| Compound | Symmetry | Case | Theory | Remark | Result | experiment |
|---|---|---|---|---|---|---|
| tetragonal MgHg2Te3 | I-4m2 | (100)-oriented surface, 9.2 Å film | PBE+D3(BJ) | - | theoretical lowest direct band-gap energy E_dir 1.002 eV | - |
| orthorhombic AgCd2AlTe4 | Pmm2 | neutral Al interstitial, 32-atom cell, from the pure elements | DFT (r2SCAN) | - | formation enthalpy 1.91 eV | - |
| tetragonal LaAu2Si2 | I4/mmm | (100)-oriented surface, 4.4 Å film | DFT-PBE | - | vacuum work function 4.10 eV | - |
| cubic Hf4Ni4Pb3Si | P-43m | - | DFT-PBEsol | - | electron band mass 0.53 m₀ | - |
| WSSe | R3m | sheet, 4 layers | DFT (LDA) | doubtful | IP 5.83 eV | - |
| MnP-type PdSi | Pnma | (001)-oriented surface, 12.2 Å film | DFT-PBEsol | - | vacuum work function 4.62 eV | - |
| CdI2-type PtO2 | - | nanosheet, 3 layers | vdW-DF-C09 | - | electron band mass 0.93 m₀ | - |
| AlN | - | (11-20)-oriented surface, 6.3 Å film | hybrid DFT (HSE06) | - | IP 6.67 eV | AlN (P63mc): ionisation energy = 9.5 eV (air-exposed epitaxial film, unchanged after sputter and anneal, synchrotron ARUPS) |
| monoclinic Sb4S3Te3 | C2/m | - | DFT-PBE | doubtful: the gap is so narrow that the bands may be inverted | electron band mass 0.14 m₀ | - |
| zinc blende ZnS | - | - | DFT (LDA) | - | theoretical electronic band gap 1.92 eV | band gap = 3.7 eV (295 K, optical transmission) |
| tetragonal TiIn | P4/mmm | (110)-oriented surface, 8.4 Å film | DFT-PBE | - | vacuum work function 4.06 eV | - |
| tetragonal Mg2SnSiN4 | I-4 | (100)-oriented surface, 11.8 Å film | TPSS | - | electron affinity (EA) 4.97 eV | - |
| FeB-type TiSi | Pnma | (100) surface, 9.8 Å film | DFT (LDA) | - | vacuum work function 3.25 eV | - |
| tetragonal ScInN2 | P4/mmm | - | PET-MAD-S 1.6 (machine-learned potential) | - | arithmetic mean of the Voigt and Reuss shear moduli 125.2 GPa; E_VRH 309.6 GPa; enthalpy of mixing ΔH_mix from the Fm-3m end members InN and ScN 50.46 meV/atom; Poisson's ratio (Hill) 0.236; longitudinal sound speed in the polycrystalline material 7.463 km s⁻¹; vt (polycrystal) 4.387 km s⁻¹ | - |
| hexagonal Pt2Si | P-62m | - | DFT (LDA) | - | near-Fermi-level density of states (DOS, window half-width ≈ 0.4 eV) 0.224 states/eV per atom | - |
| HfNb2VO8 | P2/m | - | DFT (LDA) | - | near-Fermi-level density of states (DOS, window half-width ≈ 0.4 eV) 0.399 states/eV per atom; near-EF spin polarization 53.57 %; largest on-site spin moment 1.831 μB | - |